DFT results

Crystal, Space group, System, Method, Remark, Result, experiment
hexagonal close-packed Li, -, -, PBEsol, "doubtful: the k-mesh, or the interpolation on it, may be too coarse", lattice constant a 3.033 Å; lattice constant c 5.078 Å; mean distance to the nearest neighbour 3.033 Å; shortest distance from Li to its first shell of neighbours 3.033 Å; longest distance from Li to its first shell of neighbours 3.084 Å, "a = 3.1 Å (A3, formed by spontaneous transformation at -195 C)"
niccolite (NiAs), -, -0.75% axial strain in the [0001] direction, PBEsol, -, lattice constant a 3.608 Å; lattice constant c 4.904 Å; density 8.025 g/cm³; mean distance to the nearest neighbour 2.417 Å; shortest distance from Ni to its first shell of neighbours 2.417 Å; longest distance from Ni to its first shell of neighbours 2.452 Å, "unstrained NiAs (niccolite, P63/mmc): a = 3.609, c = 5.019 Å, density 7.8 g/cm³ (specific gravity)"
Hg2ZnTe3, P3m1, -, r2SCAN, -, lattice constant a 4.538 Å; lattice constant c 11.16 Å; density 7.090 g/cm³; mean distance to the nearest neighbour 2.747 Å, -
cubic Li3Sb, -, -0.5% axial strain in the [111] direction, r2SCAN, -, lattice constant a 6.521 Å; density 3.415 g/cm³; mean distance to the nearest neighbour 2.813 Å; shortest distance from Li to its first shell of neighbours 2.813 Å; longest distance from Li to its first shell of neighbours 2.827 Å; mean transverse strain 0.009 %, "unstrained Li3Sb (Fm-3m): a = 6.572 Å (powder); unstrained Li3Sb (β, BiF3 type, Fm-3m): density 3.34 g/cm³ (X-ray density)"
AlBAs2, R3m, at 15 GPa, PBEsol, -, lattice constant a 3.495 Å; lattice constant c 18.09 Å; density 4.883 g/cm³; mean distance to the nearest neighbour 2.100 Å; shortest distance from B to its first shell of neighbours 2.006 Å; longest distance from B to its first shell of neighbours 2.106 Å, -
rock-salt PbS, -, at 1.5 GPa, r2SCAN, -, lattice constant a 5.926 Å; density 7.635 g/cm³; mean distance to the nearest neighbour 2.963 Å; shortest distance from Pb to its first shell of neighbours 2.963 Å; longest distance from Pb to its first shell of neighbours 2.963 Å; change in volume -2.413 %, "PbS (galena, Fm-3m) at ambient pressure: a = 5.936 Å, density 7.597 g/cm³ (at STP)"
rutile-type RuO2, -, -, PBEsol, -, lattice constant a 4.466 Å; lattice constant c 3.092 Å; density 7.166 g/cm³; mean distance to the nearest neighbour 1.933 Å, "a = 4.51, c = 3.11 Å (tetragonal), density 6970 kg/m³ (tetragonal, 298 K)"
NbSiAs, P4/nmm, at 2 GPa, PBEsol, -, lattice constant a 3.461 Å; lattice constant c 7.847 Å; density 6.923 g/cm³; mean distance to the nearest neighbour 2.585 Å; shortest distance from Nb to its first shell of neighbours 2.643 Å; longest distance from Nb to its first shell of neighbours 2.797 Å, "NbSiAs (P4/nmm) at ambient pressure: a = 3.491, c = 7.899 Å (diffraction)"